First-principles data

Ca3GeO (space group Imma), +1% [100] uniaxial strain | GGA-PBEsol (remark: doubtful: the gap is so narrow that the bands may be crossed or inverted) | computed direct gap Eg,dir 0.023 eV; vs lab value: Ca3GeO (Imma): optical gap 0.8 eV (from a Tauc plot for a direct gap, at room temperature, by diffuse reflectance, on a pressed powder)
CuGaSi2O6 (space group R3), at 20 GPa | B3PW91 | computed direct gap Eg,dir 3.735 eV
C4H8N12O6 (space group P2_1/c) | HSEsol+SOC | computed direct gap Eg,dir 3.087 eV | hole effective mass mh* harmonically averaged over directions 2.474 m_0
ordered Sn0.5Ge0.5Se0.5Te0.5 (space group P2_1/m) | HSE | computed direct gap Eg,dir 0.737 eV
β-cristobalite SiO2 (space group I-42d) | revPBE0 | computed direct gap Eg,dir 8.455 eV; vs lab value: SiO2 (P42/mnm): optical gap 8.75 eV (single crystal, 290 K, optical absorption threshold)
FePSe (space group P2_1/c), -0.75% [001] uniaxial strain | B1WC | computed direct gap Eg,dir 1.641 eV
HfAl2F8 (space group C2/m), +2% biaxial strain in the (010) plane | DD-PBE0 | computed direct gap Eg,dir 5.885 eV
Ti2P2O9 (space group P21/c), +1.6% uniaxial strain along [010] | GGA-PBEsol | computed direct gap Eg,dir 3.070 eV
scheelite-type strontium molybdate (space group I4_1/a), P = 8 GPa | DSH | computed direct gap Eg,dir 6.789 eV
CaPbP2O8 (space group C2/c) | HSE | computed direct gap Eg,dir 3.076 eV | median ħω of optical transitions 10.88 eV
KBa2O6I (space group R-3) | HSE (remark: doubtful: the cell's symmetry or starting geometry may have kept it from a lower structure) | computed direct gap Eg,dir 5.190 eV
ordered AlAs0.8Sb0.2 (space group I-4), +2.25% [001] uniaxial strain, lateral dimensions fixed | DD-r2SCANH | computed direct gap Eg,dir 2.456 eV
dimorphite (As4S3) (space group Pnma), +1% biaxial strain in the (001) plane | DD-r2SCANH | computed direct gap Eg,dir 3.605 eV
Pb3Zn2Te5 (space group Cm) | HSE | computed direct gap Eg,dir 0.658 eV
C6H9GaF3NO (space group P21/c) | HSE06+D3(BJ) | computed direct gap Eg,dir 4.871 eV
CH4N2Se (space group P4/nmm) | RS-DDH | computed direct gap Eg,dir 5.932 eV